{"compound": "Mn3AuN", "space_group": "P-4m2, #115", "method": "hybrid DFT (HSE06)", "calculated band-gap energy [eV]": 0.0}
{"compound": "ordered AlP0.5Sb0.5", "space_group": "I-42d, #122", "method": "DFT (r2SCAN)", "ρ_calc [g/cm³]": 3.494, "mean nearest-neighbour (NN) spacing [angstrom]": 2.460, "lattice constant a [angstrom]": 5.829, "cell parameter along the c axis [angstrom]": 11.57, "mean Al-site bond distance (CN = 4) [angstrom]": 2.524}
{"compound": "Ba2CaSbBr2Cl", "space_group": "P4/mmm", "method": "PET-OMAD-S (machine-learned potential)", "remark": "without LO-TO splitting", "ω_max(Γ) [cm⁻¹]": 155}
{"compound": "BaAg2SiSe4", "space_group": "I-42m, #121", "system": "+1% biaxial strain in the (001) plane", "method": "DFT (r2SCAN)", "calculated smallest valence-to-conduction band gap at the same k-point [eV]": 1.430}
{"compound": "AuIn3P2Se2", "space_group": "P-4m2, #115", "method": "DFT (r2SCAN)", "remark": "without LO-TO splitting", "ω_max(Γ) [cm⁻¹]": 320}
{"compound": "HgYAuGa", "space_group": "F-43m, #216", "method": "PET-OMat-S (machine-learned potential)", "remark": "without LO-TO splitting", "ω_max(Γ) [cm⁻¹]": 139}
{"compound": "Zn3MoN4", "space_group": "I-42m", "expt.": "Zn3MoN4 (Pmn21): volume 12.33 Å³/atom (295 K, diffraction)", "method": "hybrid DFT (HSE06)", "V/N [Å^3/atom]": 12}
{"compound": "Sr2SiAl7", "space_group": "P-4m2", "method": "DFT (r2SCAN)", "D(E) averaged from about 0.2 eV below to about 0.2 eV above EF [states/eV per atom]": 0.271}
{"compound": "ZrCu2", "space_group": "P21/m", "system": "on the lattice of ZrGe2", "method": "DFT (r2SCAN)", "calculated band-gap energy [eV]": 0.0}
{"compound": "TaTiN", "space_group": "P31m, #157", "method": "MACE-MPA-0 (machine-learned potential)", "compression modulus [GPa]": 247}
{"compound": "Ti2Ir", "space_group": "I4/mcm", "method": "hybrid DFT (HSE06)", "D(E) averaged from about 0.2 eV below to about 0.2 eV above EF [states/eV per atom]": 0.732}
{"compound": "CaPd2As4", "space_group": "I4/mmm", "method": "DFT (r2SCAN)", "D(E) averaged from about 0.4 eV below to about 0.4 eV above EF [states/eV per atom]": 0.289, "maximum phonon frequency at Γ (simulation cell) [cm⁻¹]": 285.6}